Calculated properties

Calculations on BaSi (Pnma, orthorhombic) with PET-OMat-S (machine-learned potential) yield a formation energy per atom of -0.42 eV atom⁻¹. As measured, BaSi (Cmcm) has a formation enthalpy of -100 kJ/mol (give or take 0.03, by Knudsen effusion).

With vdW-DF-cx, we obtain for La$_2$PdGa (Amm2, orthorhombic) (remark: doubtful: it includes the strain energy of another functional's geometry) a formation energy per atom of -0.65 eV atom⁻¹.

Calculations on Ba$_2$SiS$_2$Se$_2$ (P2$_1$/m, monoclinic) with PET-OMat-S (machine-learned potential) yield a formation energy per atom of -1.56 eV atom⁻¹.

Calculations on ScTiRh$_4$Ge$_4$ (Cmmm, orthorhombic) with r2SCAN+SOC (remark: doubtful: it includes the strain energy of another functional's geometry) yield a formation energy per atom of -0.64 eV atom⁻¹.

With MACE-MPA-0 (machine-learned potential), we obtain for MgScTiCSn (Pmmm, orthorhombic) a formation energy per atom of -0.46 eV atom⁻¹.

Calculations on Nb$_6$IrNi (Pm$\bar{3}$, cubic) with DFT (LDA) yield a formation energy per atom of -0.24 eV atom⁻¹.

Calculations on Be2ZnCdSe4 (Pc) with DFT-r2SCAN yield a formation energy per atom of -0.85 eV atom⁻¹.

Calculations on Si$_2$Ge$_3$ (C2/m, monoclinic) with PET-OMAD-S (machine-learned potential) yield a formation energy per atom of 0.01 eV atom⁻¹.